First-principles data

Q: What does DFT (LDA) give for trigonal ordered AuGaS0.75Se1.25 (P3m1)?
A: The volume is 22.5 Å³ per atom.

Task: estimate the DFT (r2SCAN) result for Pb3HfNb2O9 (Cmmm) (-2.4% biaxial strain in the (001) plane).
Answer: volume 13.1 Å³ per atom

Q: What does DFT-PBE give for monoclinic Bi3SbSeTe5 (Cm)?
A: The volume is 35.3 Å³ per atom.

As measured, TaAl3 (I4/mmm) has a volume of 15.75 Å³/atom (293 K, diffraction).
Q: What does DFT (LDA) give for D022 tantalum trialuminide?
A: The volume is 15.3 Å³ per atom.

Q: What does MACE-MPA-0 (machine-learned potential) give for rhombohedral ordered W0.75Mo0.25 (R-3m) (-1% biaxial strain in the (0001) plane)?
A: The volume is 15.8 Å³ per atom.

Task: estimate the DFT-PBE result for rhombohedral ZnHfO3 (R3c).
Answer: volume 11.8 Å³ per atom

Task: estimate the DFT-PBEsol result for HfTiSe4 (R-3m).
Answer: volume 19.9 Å³ per atom

Task: estimate the MACE-MPA-0 (machine-learned potential) result for Fe4CoNi (Amm2).
Answer: volume 11.8 Å³ per atom